Computed values

Within HSE06, MgCd3S3Se (Pmmm) (-0.75% biaxial strain in the (100) plane) is found to have a calculated minimum vertical band gap of 1.004 eV, a strain-induced change in total energy of 1.234 meV/atom and an average in-plane normal stress (+ tensile, − compressive) of -1.076 GPa. Within PBEsol, MnCoGe (P6$_{3}$/mmc, no. 194) (-1.5% [11-20] uniaxial strain) is found to have a lattice parameter c of 5.030 Å, a density of 8.864 g/cm³, an avg. NN distance r$_{NN}$ of 2.376 Å, a minimum first-shell coordination distance d$_{min}$ of Co of 2.306 Å, a d$_{max}$ from Co to its first coordination shell of 2.656 Å and an average transverse strain of 0.464 %. Measurements on MnCoGe (hexagonal Ni2In-type, P63/mmc) find a = 4.087, c = 5.316 Å (X-ray diffraction). Within r2SCAN, Cd$_{3}$SnSSe$_{3}$ (Cm, no. 8) is found to have a calculated band-gap energy of 0.0 eV. Within r²SCAN+D3(BJ), C2H6Zn (P21/c) (at 2 GPa) is found to have an electron effective mass m* of 1.34 m₀. Within HSE06, BaLuP2O8 (P-3m1) (-1% biaxial strain in the (0001) plane) is found to have an electronic DOS in a window of about ±0.4 eV centered on the Fermi energy of 0.649 states/eV per atom, a strain-induced change in total energy of 1.305 meV/atom and an average in-plane normal stress (+ tensile, − compressive) of -1.417 GPa. Within GW (G₀W₀@HSE06), SiGe$_{3}$N$_{4}$O$_{2}$ (P1, no. 1) ((001)-plane biaxial strain: +4.5%, cell clamped out of plane) is found to have a calculated band-gap energy of 5.1 eV. Tl$_{4}$SeS (R-3m, no. 166) was studied in MACE-MPA-0 (machine-learned potential) (remark: without LO-TO splitting), where its highest optical phonon frequency at Γ equals 217 1/cm. Within PBEsol, L10 FeNi (P4/mmm) is found to have an electronic DOS in a window of about ±0.2 eV centered on the Fermi energy of 0.636 states/eV per atom, a mean carrier speed at the Fermi energy of 4.493 10⁵ m/s, a spin polarization ratio near the Fermi energy of -29.49 % and a maximum site-projected spin moment of 2.521 Bohr magnetons. In the lab, Fe0.5Ni0.5 (alloy, Fm-3m) shows an ordered moment of 2.6 μB (for Fe, neutron diffraction and magnetometry).